Simulation summary

With HISS+SOC, we obtain for the (11-20) surface of CsO3Br in R3m (6.4 Å film) a computed lowest direct bandgap of 6.974 eV.

Calculations on CsAu2P (0 1 0) in Cmcm, No. 63 (t_film = 14.4 Å) with HSE12s yield a computed lowest direct bandgap of 1.634 eV.

Calculations on InGa2Te3 in Cm, No. 8 with PBEsol+D3 yield a computed lowest direct bandgap of 0.742 eV.

Experiment gives AgGa0.5In0.5Te2 (alloy, I-42d) a band gap of 1.12 eV (film, 295 K, optical absorption edge). With HSE, we obtain for Ag2InGaTe4 in I-42m a computed lowest direct bandgap of 0.615 eV and a harmonic mean of the directional hole effective masses of 0.175 m0.

Calculations on the (100) surface of Pb5S3SeTe in Imm2 (4.3 Å film) with HISS+SOC yield a computed lowest direct bandgap of 1.430 eV.

In experiments on In0.2Ga0.8As (alloy, F-43m), the band gap is 1.13 eV (film, 300 K, direct; epitaxial single crystal on (100) GaAs, n = 1e17-1e18 cm-3, electroreflectance). With r2SCAN+rVV10, we obtain for ordered In0.2Ga0.8As (1 0 0) in I-4m2, No. 119 (t_film = 8.1 Å) a computed lowest direct bandgap of 1.356 eV.

Calculations on the (100) surface of TlAlPo2 in I4/mcm (8.6 Å film) with DFT-LDA yield a computed lowest direct bandgap of 0.574 eV.

With HSE12s, we obtain for SrGeTeO6 (11-20) in P312, No. 149 (t_film = 10.2 Å) a computed lowest direct bandgap of 3.950 eV.

Experimentally, PbVO3Cl (Pnma) has a band gap of 2.25 eV (powder, diffuse reflectance). With HISS+SOC, we obtain for PbVO3Cl in Pnma, No. 62 a computed lowest direct bandgap of 3.867 eV.

With HSE, we obtain for the (110) surface of Ca2Ge3O8 in C2/m (10.3 Å film) a computed lowest direct bandgap of 4.862 eV.

Calculations on Al2WO6 (11-20) in P-31m, No. 162 (t_film = 7.2 Å) with GGA-PBEsol (remark: doubtful: the cell's symmetry or starting geometry may have kept it from a lower structure) yield a computed lowest direct bandgap of 1.939 eV.

In the lab, Mg0.5Zn0.5O (alloy, P63mc) shows a band gap of 4.5 eV (film). With GW (G0W0@r2SCAN), we obtain for ordered Mg0.5Zn0.5O in Pmma, No. 51 a computed lowest direct bandgap of 5.162 eV.

Calculations on RbSrCl3 in Pnma with DFT-LDA yield a computed lowest direct bandgap of 4.943 eV.

Calculations on a film, in (11-20) orientation, of BaAlSnH (thickness ≈ 11 Å, indices referred to the ordered cell, I substituted for the outermost H) with HSE yield a computed lowest direct bandgap of 0.908 eV.

With DFT-LDA, we obtain for ordered AlP0.8As0.2 (0 1 0) in Cm, No. 8 (t_film = 7.8 Å) a computed lowest direct bandgap of 1.469 eV.

Calculations on the (010) surface of ScInN2 in Pmma (8.1 Å film) with HISS yield a computed lowest direct bandgap of 1.190 eV.

Calculations on In3NP2 (1 1 0) in Cmc2_1, No. 36 (t_film = 3.8 Å) with HISS yield a computed lowest direct bandgap of 3.214 eV.

In the lab, bulk As2Se3 (phase not stated) shows a smallest direct gap of 2.2 eV (single crystal, optical absorption and photoconduction). With r2SCAN+D3(BJ), we obtain for a 2D form of As2Se3 in P-3m1, No. 164 (2-layer-thick film) a computed lowest direct bandgap of 0.921 eV.

With HISS, we obtain for the (110) surface of Ge3Si in I-42d (15.9 Å film, hydrogen-capped) a computed lowest direct bandgap of 1.718 eV.

As measured, bulk TlCl (Pm-3m) has a smallest direct gap of 3.42 eV. Calculations on TlCl (0 0 1) in Fm-3m, No. 225 (t_film = 19.0 Å) with HSE yield a computed lowest direct bandgap of 3.700 eV.

Calculations on the (100) surface of CaYAgS3 in P21/m (21.9 Å film) with r²SCAN yield a computed lowest direct bandgap of 1.116 eV.

Calculations on ordered AgCl0.5Br0.5 (1 1 0) in I-42d, No. 122 (t_film = 8.5 Å) with HSEsol yield a computed lowest direct bandgap of 2.821 eV.

In experiments on ZnMoO4 (P2/c), the band gap is 3.17 eV (powder, diffuse reflectance). With HSE, we obtain for wolframite-type ZnMoO4 a computed lowest direct bandgap of 3.771 eV.

With HSE06+D3, we obtain for a 2D form of Ge2PtS2Te2 in C2/m, No. 12 (2-layer-thick film) a computed lowest direct bandgap of 1.468 eV.